Calculated properties

Task: estimate the r2SCAN result for Zr2Ta2MoC5 (Imm2).
Answer: formation energy from the elements -0.7 eV per atom

Q: What does PBEsol give for an oxygen-for-sulfur substitution in Ag2HgGeS4 (I-42m, No. 121) (sublattice concentration 1/16)?
A: The ΔE_sub is -0.7 eV.

Task: estimate the PBEsol result for a thallium-for-indium substitution (site 1 of 2) in InSnSb (indium tin antimonide) (R3m, No. 160) (sublattice concentration 1/8).
Answer: density of states within about 0.4 eV of the Fermi energy 0.419 states/eV per atom

Task: estimate the HSE06 result for the (100) face of MgZn3O4 (magnesium zinc oxide) (I4/mmm, No. 139) (film thickness 8.5 Å).
Answer: calculated Eg^dir 3.196 eV
Measurements on Mg0.25Zn0.75O (alloy, wurtzite, P63mc) find a band gap of 3.8 eV (film, 300 K, optical absorption).

Q: What does SOGGA give for the (100) face of intermetallic CaZn3Al (I4mm, No. 107) (film thickness 4.2 Å)?
A: The density of states within about 0.2 eV of the Fermi energy is 0.563 states/eV per atom.

Task: estimate the r2SCAN+D3(BJ) result for delta-Pd2Al3.
Answer: formation energy from the elements -0.8 eV per atom

Task: estimate the r2SCAN+D3(BJ) result for a sheet of ScClI2 (C2/m) (2 layers).
Answer: conduction band minimum below the vacuum level 4.1 eV

Q: What does PBEsol give for a titanium-for-vanadium substitution (site 1 of 5) in intermetallic V11Ru (C2/m, No. 12) (sublattice concentration 1/22)?
A: The lattice constant a is 7.290 angstrom, the cell length b is 12.48 angstrom, the unit-cell edge length c is 4.216 angstrom, the mean distance between the dopant and its 8 nearest neighbours is 2.612 angstrom and the relative variation of the volume per atom is 0.954 %.